InMg2O6V in Cc by PBE => mean atomic volume 12.3 Å³/atom
gamma-TiCu in P4/nmm, +1% biaxial strain in the (100) plane, other dimensions held by PBEsol => N(EF) 0.631 states/eV per atom, mean carrier speed at the Fermi energy 3.850 10⁵ m/s, total energy per atom referenced to zero strain 1.867 meV atom⁻¹, average in-plane stress (tensile positive) 3.055 GPa
ScGe2SbTe5 in P3m1 by GLLB-SC => me* 0.58 mₑ
AlCNbTi in P-6m2, +1% biaxial strain in the (0001) plane, other dimensions held by PBE => calculated VBM–CBM gap 0.00 eV
KLaMg2O4 in P4/mmm, +3% biaxial strain in the (001) plane by PBE => calculated VBM–CBM gap 1.12 eV
Mo4S3Se4Te in P3m1 by GFN1-xTB (tight binding) (remark: doubtful: it relaxed to a cell whose proportions differ from the given one's by over 8%) => hole effective mass (harmonic mean over directions) 1.059 mₑ, arithmetic mean of the Voigt and Reuss shear moduli 26.88 GPa, VRH-averaged elastic modulus E 68.66 GPa, stiffness matrix element C11 137.8 GPa, stiffness matrix element C12 25.39 GPa
O2Si in Ama2 by HSE06@PBE => calculated minimum direct band gap 7.494 eV [experiment: O2Si (P42/mnm): optical gap = 8.75 eV (single crystal, 290 K, optical absorption threshold)]
HfO8Ti3 in P2/m by GFN1-xTB (tight binding) => me* 1.43 mₑ
ZrBeSi in P63/mmc, -2% biaxial strain in the (11-20) plane by PBEsol => average in-plane stress (tensile positive) -7.333 GPa
FeI2, sheet, +1.2% biaxial strain in its plane by RPBE => work function Φ 4.85 eV
NbO8TiV2 in Cmm2, +3.38% shear strain between [001] and [100] by PBEsol => calculated VBM–CBM gap 0.00 eV
chalcopyrite-type GeP2Zn, +1.5% uniaxial strain along [001], other dimensions held by WC (remark: doubtful) => me* 0.35 mₑ
GaIn4Sb5 in R3m, +1% uniaxial strain along [11-20] by PBE => mean atomic volume 35.4 Å³/atom
BaTiO3 in Amm2 by rSCAN => calculated minimum direct band gap 2.819 eV [experiment: BaTiO3 (tetragonal, P4mm): smallest direct gap = 3.13 eV (single crystal, 298 K, from k^2 extrapolation, optical absorption edge)]
Al5NiW2 in P4/mmm by LDA => total magnetic moment per atom 0.00 μB per atom
NbP in I41md, +1.6% biaxial strain in the (001) plane, other dimensions held by PBEsol => lowest zone-center optical phonon frequency (negative if imaginary) 178.2 cm-1
Bi4GeTe7 in P-3m1, at 4 GPa by LDA => hole effective mass (harmonic mean over directions) 0.034 mₑ
CdSe2Zn in R3m, on the lattice of MgZnSe2 by PBEsol => lowest zone-center optical phonon frequency (negative if imaginary) 36.10 cm-1
B2 AuMg in Pm-3m, +3.6% uniaxial strain along [001] by revPBE (remark: doubtful) => total energy per atom referenced to zero strain 3.625 meV atom⁻¹
C2TiVW in R3m by r²SCAN => mean atomic volume 11.1 Å³/atom
GaIn5Se4Te2, ultrathin sheet, -1.5% biaxial strain in its plane by LAK (remark: doubtful) => IP 5.57 eV
HgPbTe2 in R3m, +3.6% biaxial strain in the (0001) plane, other dimensions held by MACE-MPA-0+D3(BJ) (machine-learned potential) => total energy per atom referenced to zero strain 15.12 meV atom⁻¹, average in-plane stress (tensile positive) 1.592 GPa
Ca2HfO6Zr in Fm-3m, at 3 GPa by PBEsol (remark: doubtful) => hole effective mass (harmonic mean over directions) 1.253 mₑ
MnFeCo6 in P4/mmm by MEAM (force field) => arithmetic mean of the Voigt and Reuss shear moduli 77.48 GPa, VRH-averaged elastic modulus E 205.9 GPa, stiffness matrix element C11 267.4 GPa, stiffness matrix element C12 170.3 GPa, stiffness matrix element C13 164.8 GPa, stiffness matrix element C33 266.6 GPa
Ni2PdPt in C2/m, -2% uniaxial strain along [100] by PBEsol => mean density of states in a window of roughly ±0.2 eV centred on EF 1.465 states/eV per atom, mean carrier speed at the Fermi energy 2.575 10⁵ m/s, near-EF spin polarization -66.02 %, maximum local spin moment 0.771 Bohr magnetons, total energy per atom referenced to zero strain 5.013 meV atom⁻¹, longitudinal stress in uniaxial tension (+) or compression (−) -6.401 GPa
NiSi2 in Fm-3m, -3% uniaxial strain along [001], other dimensions held by r²SCAN (remark: without LO-TO splitting) => highest phonon wavenumber at q = 0 (without LO–TO splitting) 380 cm-1
Cs4PtNiH4 in P4/mmm by PBE => calculated minimum direct band gap 0.518 eV
LaNaO12Pb2Ti4 in P-42m by r²SCAN => hole effective mass (harmonic mean over directions) 1.165 mₑ
Cs2ZrBrI5 in I4mm by PBE => mean atomic volume 47.1 Å³/atom
NbW3O8, sheet by r²SCAN => work function Φ 7.20 eV
Ga2SeTe in P-6m2, at 8 GPa by MACE-MPA-0+D3(BJ) (machine-learned potential) (remark: without LO-TO splitting) => highest phonon wavenumber at q = 0 (without LO–TO splitting) 321 cm-1
AlCo in P-3m1 by r²SCAN => total magnetic moment per atom 0.86 μB per atom